DFT results

formula	space group	case	theory	remark	result	measured
C1 Ge1 Si4(010) surface	Imm2, orthorhombic	7.3 Å film	DFT-PBEsol	-	electron work function 4.81 eV	-
InGaSe2	P-3m1	sheet, 2 layers	DFT (LDA)	-	CBM depth below vacuum 4.54 eV	-
bismuth antimonate	Cmmm, orthorhombic	neutral V_O defect (2-fold site), 24-atom cell, from the pure elements	DFT-r2SCAN	-	defect formation energy 2.78 eV	-
KNa3In2Al2	P-4m2	Sn substituting for In (site 2 of 2), 1 in 8	PET-OMat-S (machine-learned potential)	-	ΔE_sub -0.24 eV	-
indium(II) telluride	R3m, rhombohedral	two-dimensional (2D) nanosheet, 1 layer	PBEsol+D3(BJ)	-	calculated bandgap 1.80 eV	InTe (P63/mmc): band gap = 1.8 eV (film, 2 layers, scanning tunnelling spectroscopy)
magnesium germanium nitride	R3m, rhombohedral	-	HSE06@PBE	-	calculated bandgap 1.50 eV	MgGeN2 (Pna21): band gap = 4.28 eV (film, optical transmittance)
lanthanum(III) hydride(110) surface	Fm-3m, cubic	9.8 Å film	DFT (LDA)	-	ionisation energy 2.66 eV	-
Ag1 As2 Cu1 S2(100) surface	Pmn21, orthorhombic	5.8 Å film	DFT-PBE	-	surface energy γ 0.26 J/m^2	-
Al1 Cu1	-	film, in (110) orientation,, about 14 Å thick, with In for the outermost Al	DFT-PBEsol	-	mean distance to the closest neighbouring atom 2.549 Å; z_max − z_min of the atomic positions 13.18 Å; shortest interatomic distance between a substituted site and the remainder of the film 2.677 Å	-
C1 Hf1 N1 Zr1(010) surface	P21/m, monoclinic	9.7 Å film	DFT-PBE	-	electron work function 3.23 eV	-
ordered In0.5Ga0.5As	P3m1, trigonal	Ge_In defect (site 1 of 2), 1 in 8	DFT-PBEsol	-	calculated gap between the highest occupied and lowest unoccupied levels 0.000 eV	-
CsKH2F4	I422	-	DFT-PBE	doubtful: it includes the strain energy of another functional's geometry	ΔH_f -2.23 eV/atom	-